Computed values

MoSi7Se8S7Cl (P1) by HSE06 -> theoretical energy band gap 2.18 eV
orthorhombic Zn2NiO4 (Cmmm) by HSE06 -> theoretical energy band gap 0.00 eV
rhombohedral MgHfTaN3 (R3m) by r²SCAN -> theoretical energy band gap 0.00 eV
tetragonal LuBi3O6 (I-42m) by HSE06 -> theoretical energy band gap 3.37 eV
tetragonal Ta2WAu (P4/nmm) by r²SCAN -> theoretical energy band gap 0.00 eV
triclinic Cs7TlSbTe4F23 (P1) by HSE06 -> theoretical energy band gap 3.01 eV
Bi2GeWO8 (P-1) by r²SCAN -> theoretical energy band gap 2.46 eV
HfZrO4 (I41/a) by r²SCAN -> theoretical energy band gap 4.88 eV
monoclinic Na3GeTeSe2 (P2_1/c) by HSE06 -> theoretical energy band gap 2.56 eV
CuAu7(SeO3)8 (P1) by HSE06 -> theoretical energy band gap 1.22 eV
trigonal Ra3Ga3NbSi2O14 (P321) by HSE06 -> theoretical energy band gap 5.06 eV
triclinic ZrNb2Cl6 (P-1) by HSE06 -> theoretical energy band gap 1.43 eV
cubic praseodymium aluminate by HSE06 (remark: 4f levels left out) -> theoretical energy band gap 4.34 eV
orthorhombic BiSbS3 (Pnma) by HSE06 -> theoretical energy band gap 1.71 eV
K40BiCu7O16Se8 (Fmm2) by HSEsol -> theoretical energy band gap 1.74 eV
orthorhombic CuHgBeAlTe4 (P222_1) by HSE06 with spin-orbit coupling -> theoretical energy band gap 1.52 eV
ZrPdAu (Pnma) by r²SCAN -> theoretical energy band gap 0.00 eV
rhombohedral zinc orthotitanate (R-3) by HSE06 -> theoretical energy band gap 5.07 eV; vs experiment: Zn2TiO4 (cubic inverse spinel, Fd-3m): optical gap = 3.44 eV (direct Tauc plot, phase assigned within multiphase powder, diffuse reflectance Tauc plot)
tetragonal Rb2HfSI4 (P4/mmm) by r2SCAN+rVV10 -> theoretical energy band gap 2.33 eV
cubic ThAuIn (F-43m) by HSE06 -> theoretical energy band gap 0.29 eV
orthorhombic Ni26Zn8N9 (Amm2) by r²SCAN -> theoretical energy band gap 0.00 eV
cubic indium(I) bromide (Fm-3m) by HSE06 -> theoretical energy band gap 1.95 eV; vs experiment: InBr (Cmcm): band gap = 2.13 eV (an indirect exciton gap, at 2 K, by wavelength-modulated absorption, on a single crystal)
Mo2Te3Se (Cmce) by HSE06 -> theoretical energy band gap 1.21 eV
stannite copper cadmium germanium selenide (I-42m) by HSE06 with spin-orbit coupling -> theoretical energy band gap 0.81 eV; vs experiment: band gap = 1.29 eV (α, stannite type)
rhombohedral Zn16Sn15TeO48 (R3) by G0W0 with spin-orbit coupling -> theoretical energy band gap 1.89 eV
triclinic Hf4As8O27 (P1) by r²SCAN -> theoretical energy band gap 3.89 eV
rhombohedral BiGeTe3 (R-3) by r2SCAN+rVV10 -> theoretical energy band gap 0.63 eV
orthorhombic Rb3VTeSe3 (Pnma) by r2SCAN+rVV10 -> theoretical energy band gap 1.40 eV
cubic NaCd26Se26At (F-43m) by HSEsol -> theoretical energy band gap 1.42 eV
Li4Mg2HfZr3N8 (R-3m) by HSE06 -> theoretical energy band gap 2.41 eV
trigonal Ti2NbAu2B4 (P-3m1) by r²SCAN -> theoretical energy band gap 0.00 eV
orthorhombic CsCuS4 (P2_12_12_1) by HSEsol -> theoretical energy band gap 2.92 eV